Simulation summary

We ran golden rule with model ε(q) on k·p from HSE with spin-orbit coupling, exact exchange interpolated by composition on GaIn3As4 at −0.7% strain and found that its log10 of the direct Auger recombination coefficient for electrons is -28.06 cm⁶/s.
When a (0001)-oriented surface of SnP₂S₆ (#146) is calculated with band alignment in G0W0 (on r2SCAN's bands), the G0W0 ionization potential of the most stable surface is 7.32 eV and the depth of the G0W0 quasiparticle conduction band edge below the vacuum level is 5.08 eV.
When InGa3N4 (P63mc) (gap: G0W0, wavelength: 589, thickness: 500) is calculated with G₀W₀@r2SCAN (with r2SCAN's spin-orbit coupling added), the calculated electronic band gap E_g with SOC included is 2.47 eV and the calculated offset of the smallest direct gap above the band gap in the presence of spin-orbit interaction is 0.00 eV. When InGa3N4 (alloy, P63mc) is measured, the band gap is 2.55 eV (film, 105 nm, 295 K, optical transmission).
When SnAu₅Ba₂Cs (#156) is calculated with DFT (PBE), the enthalpy of formation is -0.58 eV/atom.
When 1-micron-thick GaAs with 1E15/cm³ doping is calculated with VASP (mBJ) (remark: an upper limit), the log10 tunnel current at BV is -20 A/cm².
We ran r2SCAN+rVV10 on Rb2P2S6 (Immm) and found that its calculated bandgap energy is 1.98 eV.
We ran DFT (r2SCAN) on SnIn₂Ni₂Mg (#160) and found that its crystal density is 7.07 g/cm^3, its energy relative to competing phases is 39 meV per atom, its E_coh per atom is 3.38 eV/atom and its DOS(E_F) is 0.46 per eV per atom.
We ran our DFT code (r2SCAN) on GaAs doped to 10^18 cm⁻³ with zinc, grown at 1000 °C in 10^−3.5 bar of hydrogen with the anion chemical potential a fraction 0 of the way from the anion-poor to the anion-rich limit, and subsequently annealed at 350 °C (remark: in holes, at the solubility limit) and found that its common logarithm of the doping limit per cubic centimetre is 20.14.
When Ag₃KBr₄ (#221) is calculated with r2SCAN+rVV10, the calculated minimum direct band gap is 2.85 eV.
When ZrTe₂Se (#11) is calculated with optB86b-vdW, the enthalpy of formation is -0.84 eV/atom.
We ran DFT (r2SCAN) on La₈NaH₈S₆ (#166) and found that its crystal density is 4.92 g/cm^3, its E_coh per atom is 4.56 eV/atom and its DOS(E_F) is 0.101 per eV per atom.
When Sn impurity in strained Ge(001) under Cl (ε = +3.8%, Δμ_Cl = −0.09 eV) is calculated with DFT (r2SCAN), the surface energy γ is 0.308 J m-2, the potential at the clearing threshold is -0.875 eV, the average of the surface stress is 0.00871 N/m, the distance in chemical potential to a phase boundary is 0.080 eV and the E_seg is -0.169 eV.
When Si: the Si(001) surface with 1 B, 1 Ge and 1 Si added, structure 10c047 is calculated with our DFT code (PBEsol), the energy change from the start is -1.40 eV.
When NpO3 (C2/c) is calculated with DFT (r2SCAN), the enthalpy of formation is -2.97 eV/atom.
When Hf₂N₂Po (#194) is calculated with r2SCAN+rVV10, the crystal density is 11.73 g/cm^3, the energy relative to competing phases is 74 meV per atom, the E_coh per atom is 6.62 eV/atom and the DOS(E_F) is 0.15 per eV per atom.
We ran GW (G₀W₀@r2SCAN) on AlInO₃ (#194) (start: r²SCAN) and found that its calculated bandgap energy is 4.75 eV.
When ordered Cd₀.₅Zn₀.₅O (#122) is calculated with r2SCAN+rVV10, the calculated minimum direct band gap is 0.29 eV.
We ran DFT (r2SCAN) on GaZrIr₂ (#225) and found that its maximum local moment m_max is 0.49 μ_B, its μ_0M_s is 0.18 T, its abs((N_↑ − N_↓)/(N_↑ + N_↓)) at E_F is 86 % and its energy advantage of parallel spin alignment over the best alternative arrangement is 22.7 meV per magnetic atom.
When the type-B CoSi₂/Si interface with 1/3 ML B in plane 1 and a doping concentration of 1.5 × 10²⁰ cm⁻³ is calculated with our DFT code (PBE), the work of separation per unit area is 2.65 J m-2, the depth of the Fermi energy within the bands of the slab itself is 0.0018 eV, the log₁₀(n-type contact resistivity ρ_c) is -8.04 Ω cm² and the log10 of the p-type contact resistance-area product is -8.92 Ω cm².
We ran DFT (r2SCAN) on LaY2O3Br3 (C2/m) and found that its r2SCAN high-frequency relative permittivity is 3.61.
When AlGaCu₂Mg₂ (#63) is calculated with DFT (r2SCAN), the enthalpy of formation is -0.23 eV/atom.
We ran rev-vdW-DF2 on lithium metaborate (#122) and found that its crystal density is 2.86 g/cm^3 and its energy relative to competing phases is -31 meV per atom. When LiBO2 (P21/c) is measured, the density is 2.18 g/cm³.
We ran DFT (r2SCAN) on TiYNaO₄ (#57) and found that its self-trapped electron level depth is 0.93 eV, its stabilization energy due to electron self-trapping is 0.23 eV and its Ti-site electron polaron level below the conduction band edge is 0.93 eV.
When PbRh (#221) is calculated with r2SCAN+rVV10, the crystal density is 13.97 g/cm^3, the energy relative to competing phases is 209 meV per atom, the E_coh per atom is 4.39 eV/atom and the DOS(E_F) is 1.03 per eV per atom.
We ran DFT (r2SCAN) on TaZnF₇ (#74) and found that its crystal density is 4.27 g/cm^3, its energy relative to competing phases is 33 meV per atom and its E_coh per atom is 4.90 eV/atom.
We ran LDA against the same mixture on chromium(III) oxychloride (#59) (compare: mixture) and found that its energy above the competing phase assemblage in the local-density approximation is 71 meV per atom.
When CuGa (P-3m1) is calculated with DFT (r2SCAN), the V/N is 14.1 Å³ per atom.
We ran r2SCAN+rVV10 on TlBeF5 (I-4) and found that its electron density-of-states effective mass is 0.70 mₑ, its minimum directional electron effective mass is 0.53 mₑ, its largest principal value of the conduction-band effective mass tensor is 0.84 mₑ, its interband spacing to the next-higher band at the electron band edge is 5.00 eV, its m*_DOS,h is 11.86 mₑ and its effective hole mass m_h* along the direction of smallest mass is 0.87 mₑ.
We ran r2SCAN+rVV10 on KCs₂HF₂ (#139) and found that its enthalpy of formation is -2.03 eV/atom.
We ran r2SCAN+rVV10 on a (120)-oriented surface of Ra₃SiO (#62) and found that its surface energy γ is 0.62 J m-2.
When CdSnF6 (R-3) is calculated with DFT (r2SCAN), the net magnetization is 0.00 μB/atom.
When GaCsS₂-mC16 is calculated with DD-r2SCANH with spin-orbit coupling, the calculated bandgap energy is 5.57 eV.